Task: estimate the hybrid DFT (HSE06) result for Si2AsPCl2 in P3.
Answer: computed least direct gap 3.52 eV

Q: What does r²SCAN+rVV10 give for the (112) surface plane of silver bismuth sulfide Ag5Bi4S9 in No. 139?
A: The surface energy is 0.5 J/m².

Task: estimate the hybrid DFT (HSE06) result for the indium vanadium chloride In2V3Cl8 in No. 12.
Answer: computed least direct gap 3.17 eV

Q: What does DFT (r2SCAN) give for the (0001) surface of Ru7RhPt2 in R3m (remark: on the first side of (0001), next to Pt)?
A: The barrier to splitting gaseous H2 in r2SCAN is 0.11 eV, the transition-state energy for splitting H2 in r2SCAN is 0.11 eV and the energy of H2's fragments side by side in r2SCAN is -0.42 eV.

Task: estimate the DFT (r2SCAN) result for La2Po2O in No. 72.
Answer: formation energy -2.3 eV per atom

Task: estimate the the study of doping limits (r²SCAN+rVV10, against HSE06's band edges) result for defect chalcopyrite CdAl2Te4 in No. 82.
Answer: p-type doping limit above the valence-band top 0.45 eV, n-type doping limit below the conduction-band bottom 0.55 eV and higher doping limit 0.55 eV

Task: estimate the DFT (r2SCAN) result for Zn2InGaO5 in P63/mmc.
Answer: net magnetic moment 0.0 μB per atom

Task: estimate the r²SCAN+rVV10 result for the cadmium beryllium telluride Cd2BeTe3 in No. 36.
Answer: net magnetic moment 0.0 μB per atom

Q: What does DFT (r2SCAN) give for the (001) surface plane of HfNi intermetallic in No. 51 (no spin)?
A: The surface energy is 1.7 J/m².

Q: What does DFT (r2SCAN) give for Ta2CSe in No. 129?
A: The shear modulus is 42 GPa and the Young's modulus is 107 GPa.

Q: What does PBEsol ΔSCF, scaled to measurement give for KGd(CO3)2 in No. 148?
A: The estimated energy of Ce³⁺'s lowest 4f-5d absorption is 3.79 eV.

Task: estimate the DFT (r2SCAN) result for the calcium lead zirconium oxide Ca2PbZrO6 in No. 2.
Answer: volume 14 Å³ per atom

Task: estimate the py-sc-fermi, on r²SCAN's energies with HSE06's band edges result for the calcium cadmium oxide Ca3CdO4 in No. 12 (put: acceptor, on: cation, density: 19, kelvin: 700, level: hse06-edges).
Answer: log10 of the free holes per cm³ at 700 K 15.6 and Fermi level at 700 K, above the valence-band top 0.75 eV

Q: What does DFT-PBEsol give for PtAs2 in Pa-3?
A: The bulk modulus is 156 GPa.
Measurements on PtAs2 (Pa-3) find a bulk modulus of 224 GPa (cubic pyrite, powder, synchrotron X-ray diffraction in diamond anvil cell).

Task: estimate the r²SCAN+rVV10 result for Sr2GdTaO6 in P21/c.
Answer: formation energy -3.5 eV per atom

Task: estimate the r²SCAN+rVV10 result for AgCu3In4Te8 in P1.
Answer: density 6.02 g/cm³, energy above competing phases 2 meV/atom and cohesive energy 3.21 eV/atom

Task: estimate the DFT (r2SCAN) result for BaCu2GeSe2S2 in C2.
Answer: computed band gap 0.7 eV

Q: What does hybrid DFT (HSE06) give for B11C12N9 in No. 187?
A: The computed least direct gap is 1.77 eV.

Q: What does DFT (r2SCAN) give for Hf2W3Ru in R-3m?
A: The formation energy is -0.2 eV per atom.

Q: What does DFT (r2SCAN) give for the hafnium germanide Hf5Ge4 in No. 62?
A: The bulk modulus is 138 GPa.

Q: What does DFT (r2SCAN) give for FeCo5Ge3 in P63/mcm?
A: The volume is 12 Å³ per atom.

Q: What does DFT (r2SCAN) give for KNaLiTlF6 in No. 4?
A: The formation energy is -2.6 eV per atom.

Q: What does DFT (r2SCAN) give for a neutral vacant O site in tin tantalum oxide Sn3Ta7O20 in No. 9?
A: The change of the net moment by a vacancy is -0.37 μB.

Q: What does hybrid DFT (HSE06) give for Cs2AgAlF6 in Fm-3m?
A: The computed least direct gap is 5.68 eV, the computed band gap with spin-orbit coupling is 5.60 eV, the density is 5.04 g/cm³ and the energy above competing phases is -18 meV/atom.